DFT results

At the r2SCANh level, FeLi3O4 (space group P2/c, no. 13) shows a maximum local magnetic moment of 2.39 μB, a magnetisation μ0M of 0.00 T and an energy of the lowest non-ferromagnetic order relative to the ferromagnetic state of -24 meV per magnetic atom.
According to DFT-r2SCAN, CrV2H6 (space group Immm, no. 71) has a volume per atom of 6.6 Å³/atom.
At the DFT-r2SCAN level, CdY2Ge2 (space group P4/mbm, no. 127) shows a volume per atom of 22.4 Å³/atom.
At the DFT-PBE level, Nb2Re2N3 (space group P63/mmc) shows a modulus of rigidity of 212 GPa and a modulus of elasticity of 528 GPa.
According to r2SCAN, Reuss's bound at 300 K, α-manganese(II) sulfide has a bulk modulus in the Reuss approximation at room temperature from the r2SCAN meta-GGA of 80 GPa. Experimentally, MnS (Fm-3m) has a bulk modulus of 81 GPa (alabandite, XRD under pressure).
At the r2SCAN+rVV10 level, Ag5SbS4Cl2 (space group Amm2, no. 38) shows a volumetric mass density of 5.29 g/cm³, a decomposition energy (negative if stable) of 22 meV/atom and a cohesive energy of the solid of 3.13 eV per atom.
According to r2SCAN+U, CrGaO3 (space group R3c, no. 161) has a magnetic moment per atom of 0.60 Bohr magnetons per atom.
According to DFT-r2SCAN, CaNaSb (space group F-43m, no. 216) has a formation enthalpy of -0.96 eV per atom.
At the HSEsol level, PbGe2O6 (space group P-31m, no. 162) shows a magnetic moment per atom of 0.00 Bohr magnetons per atom.
At the r2SCAN+U level, VMnLiO4 (space group Cmcm, no. 63) (gap: own, wavelength: 589, thickness: 500) shows a calculated blueshift of the optical absorption onset from the electronic band gap of 0.10 eV, a spread of the absorption onset energy E_onset between polarisations of 0.03 eV, an optical absorption coefficient α at 589 nm of 0.00 per μm, a maximum theoretical power conversion efficiency (PCE) of a solar absorber layer 500 nm thick of 9.5 %, a refractive index at 589 nm of 2.42 and a refractive-index anisotropy at 589 nm of 0.173.
At the DFT-r2SCAN level, Fe2Mn2ThSi4 (space group P4mm, no. 99) shows a volume per atom of 13.8 Å³/atom.
According to a learned potential, which relaxed it where DFT didn't, WFeCoO6H (space group Pc, no. 7) has an average atomic volume at the MLIP-relaxed geometry of 9.96 Å³/atom, a formation energy ΔEf predicted by a machine-learned interatomic potential (MLIP) for its own relaxed structure of -1.745 eV per atom and a MLIP hull distance at the MLIP-optimized geometry of 64 meV/atom.
At the r2SCAN+U level, manganese tetrafluoride (MnF4) (space group I4_1md, no. 109) shows a volumetric mass density of 3.81 g/cm³ and a decomposition energy (negative if stable) of -103 meV/atom.
According to DFT-r2SCAN, OsNpUB6 (space group Pbam, no. 55) has a formation enthalpy of -0.56 eV per atom.
At the r2SCAN+U level, lanthanum cobaltite (LaCoO3) (space group Pnma, no. 62) shows a volume per atom of 11.5 Å³/atom. Experiment gives LaCoO3 (Pm-3m) a volume of 11.15 Å³/atom (diffraction).
According to DFT-r2SCAN, Mo3Ta3N4 (space group P4mm, no. 99) has a magnetic moment per atom of 0.00 Bohr magnetons per atom.